DFT results

Formula & Symmetry & Case & Method & Result & experimental value \\
\hline
Al1 Mg2 Zn1 & P4mm & - & PET-OMat-S (machine-learned potential) & elastic Debye temperature θD 259.8 K & - \\
Hf1 O6 Zr1 & Pm & - & AK13 & Im(ñ) at 193 nm 0.357; n_avg (long-wavelength limit, mean over directions) 1.920 & - \\
Co1 Ir4 La1 & Cmmm & at 10 GPa & PET-OMat-S (machine-learned potential) & cell volume per atom 16.4 A^3/atom & - \\
Al2Se3 & Pna21 & at 6 GPa & DFT-r2SCAN & cell volume per atom 20.1 A^3/atom & Al2Se3 (Cc) at ambient pressure: volume 24.63 Å³/atom (diffraction) \\
MgLaLuO4 & Aem2 & at 6 GPa & DFT-r2SCAN & lattice parameter a 5.497 Å; b 5.328 Å; unit cell dimension c 11.78 Å; mass per unit volume 7.745 g/cc; mean nearest-neighbour distance 2.056 Å; minimum first-shell distance around Mg 1.930 Å & - \\
hexagonal SrNiO3 & P63/mmc & +2.4% biaxial strain in the (11-20) plane, other dimensions held & DFT-PBEsol & calculated electronic band gap 1.02 eV & - \\
Al2 N4 Sc1 Y1 & I-4m2 & - & DFT-PBEsol & cell volume per atom 10.9 A^3/atom & - \\
Al3 Ir2 Mn1 & P4/mmm & -2.4% biaxial strain in the (110) plane & DFT-r2SCAN & near-Fermi-level density of states (DOS, window half-width ≈ 0.2 eV) 0.290 states/eV per atom; spin polarisation of the electronic states near the Fermi level 2.84 %; maximum local spin moment 2.816 μ_B & - \\
Nb1 Ru3 & P6_3/mmc & - & HISS+SOC & cell volume per atom 14.1 A^3/atom & - \\
Zn2HgS3 & P1 & - & EV93 & electron band mass 0.21 m_e & - \\
Al1 Au1 B2 V4 & P-6m2 & - & MACE-MPA-0 (machine-learned potential) & formation energy -0.23 eV per atom & - \\
H2 K1 O3 P1 S1 & Cm & - & MACE-MPA-0 (machine-learned potential) & formation energy -1.65 eV per atom & - \\
Al4SnSb2Se & I-42m & - & DFT-r2SCAN & mass per unit volume 4.041 g/cc; mean nearest-neighbour distance 2.608 Å; lattice parameter a 6.082 Å; unit cell dimension c 12.20 Å; ⟨dNN⟩ (Al site, 4-fold coordination) 2.637 Å & - \\
Ni2 Si6 Ti1 & Immm & - & DFT-PBEsol & cell volume per atom 13.9 A^3/atom & - \\
In1 La6 Pb2 & P-62m & - & PET-OMat-S (machine-learned potential) & single-crystal elastic constant C44 18.22 GPa; Voigt-Reuss-Hill Poisson ratio ν_VRH 0.364; longitudinal wave speed cL in a polycrystal 2.674 km/s; transverse acoustic velocity vT in polycrystalline form 1.235 km/s; elastic Debye temperature θD 127.0 K & - \\
In5NP2As2 & R3m & - & PET-OMAD-S (machine-learned potential) & formation energy -0.04 eV per atom & - \\